First-principles data

Within HSE06, BaB2PbO6 (space group R-3) is found to have an a-axis lattice constant of 5.094 Å, a lattice parameter c of 18.20 Å, a mass density of 5.630 g/cm^3 and a mean nearest-neighbour distance of 1.586 Å.

Within HSE06, trigonal Ba3P2O2Se6 (space group P-3m1) (-0.75% equibiaxial strain in (0001)) is found to have a computed band-gap energy of 1.94 eV.

Within r²SCAN+D3(BJ), tetragonal MgCu2Ga (space group P4/mmm) (+2.4% shear, axes [100] and [001]) is found to have a computed band-gap energy of 0.00 eV.

rhombohedral ordered Si0.25Ge0.75 (space group R3m) (+1.5% equibiaxial strain in (0001)) was studied in Tersoff (force field), where its mean atomic volume equals 22.5 A^3/atom.

monoclinic Ta2O5 (space group C2/m) (+1% equibiaxial strain in (100)) was studied in PBEsol, where its lowest zone-center optical phonon frequency (negative if imaginary) equals 102.7 cm⁻¹, its mean high-frequency relative permittivity equals 3.727 and its long-wavelength index of refraction (isotropic average) equals 1.931. Measurements on unstrained Ta2O5 (phase not stated) find an electronic permittivity of 4.84 (from refractive index squared) and a refractive index of 2.24 (single crystal, at 514.5 nm).

tetragonal Zr4NiSn (space group I422) (using the Zr4NiGe cell parameters) was studied in r2SCAN, where its electronic density of states near the Fermi level (within about 0.2 eV) equals 1.042 states/eV per atom, its isotropically averaged Drude plasma energy equals 2.786 eV, its Drude plasma frequency for light polarized in the basal plane equals 2.595 eV, its Drude plasma energy ħω_p along the c axis equals 3.134 eV, its bulk resistivity × MFP, directional mean equals 17.35 10⁻¹⁶ Ω m² and its (ρλ)_ab equals 18.81 10⁻¹⁶ Ω m².

tetragonal YCuTl5 (space group P4/mmm) was studied in r2SCAN (remark: without LO-TO splitting), where its maximum zone-center phonon frequency (no LO-TO splitting) equals 129 cm⁻¹.

Within r2SCAN, stannite CuMn2InSe4 ((001)-plane biaxial strain: -2.25%, cell clamped out of plane) (remark: without LO-TO splitting) is found to have a maximum zone-center phonon frequency (no LO-TO splitting) of 247 cm⁻¹.

Within LDA, Ca3SiO (space group Imma) (+1% biaxial strain in the (001) plane) is found to have a computed band-gap energy of 0.00 eV. Measurements on unstrained Ca3SiO (Imma) find a band gap of 0.87 eV (powder, diffuse reflectance).

Be3Mg5S6Se2 (space group P3m1) was studied in r2SCAN, where its m_e* equals 0.48 m0.

Within r2SCAN, rhombohedral ordered Mg0.8Zn0.2O (space group R-3m) (-0.8% equibiaxial strain in (0001)) is found to have a lattice strain perpendicular to the (0001) planes of 0.350 %.

tetragonal Ba2ZrS2Te2 (space group I4/mmm) was studied in PET-OMat-S (machine-learned potential), where its isotropic shear modulus μ (Hill approximation) equals 21.00 GPa, its Young's modulus (Voigt–Reuss–Hill average) equals 54.14 GPa, its C11 equals 96.38 GPa, its C12 equals 33.68 GPa, its C13 equals 17.12 GPa and its C33 equals 66.71 GPa.

Within r2SCAN, orthorhombic Ge2Si (space group Imma) is found to have a formation energy of 0.01 eV/atom.

Within GFN1-xTB (tight binding), tetragonal PbSe2 (space group I4/mcm) (at p = 1 GPa) (remark: without LO-TO splitting) is found to have a maximum zone-center phonon frequency (no LO-TO splitting) of 304 cm⁻¹.

Within MACE-MPA-0 (machine-learned potential), monoclinic AgInSTe (space group Cc) is found to have a lowest zone-center optical phonon frequency (negative if imaginary) of 33.42 cm⁻¹.

cubic CsLiTeO4 (space group F-43m) was studied in AM05, where its computed band-gap energy equals 2.93 eV.

Within PBEsol, TiN (space group Pm-3m) is found to have a B_0 of 222 GPa. When TiN (rock-salt, Fm-3m) is measured, the bulk modulus is 318 GPa.

rhombohedral ordered Ge0.4Si0.6 (space group R-3m) was studied in PBEsol, where its computed lowest direct bandgap equals 0.970 eV.

orthorhombic V3CN2 (space group Ima2) was studied in BEEF-vdW, where its electronic density of states near the Fermi level (within about 0.4 eV) equals 0.331 states/eV per atom.

monoclinic Sr4Sn2TeSe5 (space group C2/m) (using the Ca4Sn2TeSe5 cell parameters) was studied in PBEsol (remark: without LO-TO splitting), where its maximum zone-center phonon frequency (no LO-TO splitting) equals 197 cm⁻¹.

Within PET-OMAD-S (machine-learned potential), tetragonal BaCaAlAu2 (space group I-4m2) is found to have an isotropic shear modulus μ (Hill approximation) of 7.28 GPa, a Young's modulus (Voigt–Reuss–Hill average) of 20.87 GPa, a C11 of 56.90 GPa, a C12 of 55.83 GPa, a C13 of 44.30 GPa and a C33 of 69.68 GPa.

trigonal Ca4B2O6BrCl (space group P3m1) was studied in DD-r²SCANH, where its computed band-gap energy equals 6.60 eV.

Within HSE06+D3, AuCN (space group P6mm) (remark: without LO-TO splitting) is found to have a maximum zone-center phonon frequency (no LO-TO splitting) of 2362 cm⁻¹. In experiments on it, the highest zone-centre phonon is 2236 cm⁻¹ (powder, infrared spectroscopy).

Within r2SCAN, trigonal Mo6BGe2 (space group P-31m) is found to have an electronic density of states near the Fermi level (within about 0.4 eV) of 0.639 states/eV per atom and a frequency of the highest optical mode at Γ in the computed cell of 650.1 cm⁻¹.

Within OFR2, hexagonal ScTiB4 (space group P6/mmm) is found to have a mean atomic volume of 9.2 A^3/atom.

Within PBEsol, Sr2Ca2SbBiO (space group I4mm) is found to have a mean atomic volume of 27.4 A^3/atom.

Ca2ZrSnN4 (space group P2/m) was studied in HSE06 (remark: without LO-TO splitting), where its maximum zone-center phonon frequency (no LO-TO splitting) equals 635 cm⁻¹.

Within PBEsol, monoclinic La3BiSe3 (space group C2/m) is found to have a formation energy of -1.63 eV/atom.

FeNi4Ge3 (space group P4/mmm) was studied in r2SCAN, where its net magnetization equals 0.51 μB/atom.

Within PBEsol, tetragonal La6Sn3O2 (space group I4/mmm) is found to have a mean atomic volume of 28.1 A^3/atom.

rhombohedral Au2AgZn (space group R-3m) was studied in r²SCAN+D3(BJ), where its lowest zone-center optical phonon frequency (negative if imaginary) equals 43.89 cm⁻¹.

Within HSE06, rhombohedral KRb2Cu3P2 (space group R-3m) is found to have a computed band-gap energy of 2.09 eV.